Computed values

Q: What does HSE06@PBE give for cubic K₃Bi (lattice fixed to that of K₃Sb)?
A: The theoretical E_g (direct) is 0.993 eV.

Task: estimate the HSE06@PBE result for hexagonal KO [P6₃/mmc].
Answer: theoretical E_g (direct) 4.277 eV

Task: estimate the PBEsol result for trigonal La₂Se₃ [P3̄m1].
Answer: theoretical E_g (direct) 1.663 eV
In the lab, La2Se3 (I-43d) shows a band gap of 2.3 eV.

Task: estimate the GW (G0W0@PBE) result for B1 LiCl.
Answer: theoretical E_g (direct) 8.973 eV
Measurements on it find a band gap of 9.5 eV (approximate, exciton absorption not clearly separated, optical absorption).

Q: What does GW (G0W0@PBE) give for cubic AlSb (under an applied pressure of 0.5 GPa)?
A: The theoretical E_g (direct) is 2.418 eV.
In experiments on AlSb (zincblende, F-43m) at ambient pressure, the smallest direct gap is 2.39 eV (at zone centre, extrapolated to 0 K).

Q: What does PBEsol give for tetragonal TlInTe₂?
A: The theoretical E_g (direct) is 0.396 eV.

Task: estimate the B3LYP result for tetragonal B₂NAs [P4̄m2] (under an applied pressure of 9 GPa).
Answer: theoretical E_g (direct) 1.508 eV

Task: estimate the PBE+rVV10L result for MgZnO2 [P-4m2] (+2% biaxial strain in the (100) plane, other dimensions held).
Answer: theoretical E_g (direct) 1.689 eV
In experiments on MgZnO2 (alloy, P63mc), the band gap is 4.5 eV (film).

Q: What does LDA give for orthorhombic YSc₂AlN₄ [Cmmm] (remark: doubtful: the gap is so narrow that the bands may be crossed or inverted)?
A: The theoretical E_g (direct) is 0.135 eV.

Task: estimate the HSE06@PBE result for hexagonal BaO [P6₃/mmc].
Answer: theoretical E_g (direct) 3.620 eV
Experiment gives BaO (NaCl type, Fm-3m) a smallest direct gap of 3.98 eV (single crystal, 2 K, direct gap at X point).

Q: What does r²SCAN give for wurtzite ZnO (under an applied pressure of 2 GPa)?
A: The theoretical E_g (direct) is 1.253 eV.
In the lab, ZnO (P63mc) at ambient pressure shows a band gap of 3.3 eV (298 K).

Q: What does PBE give for rhombohedral ordered Ge₀.₅Si₀.₅C [R3m] (under biaxial strain of +1.6% in the (0001) plane)?
A: The theoretical E_g (direct) is 1.867 eV.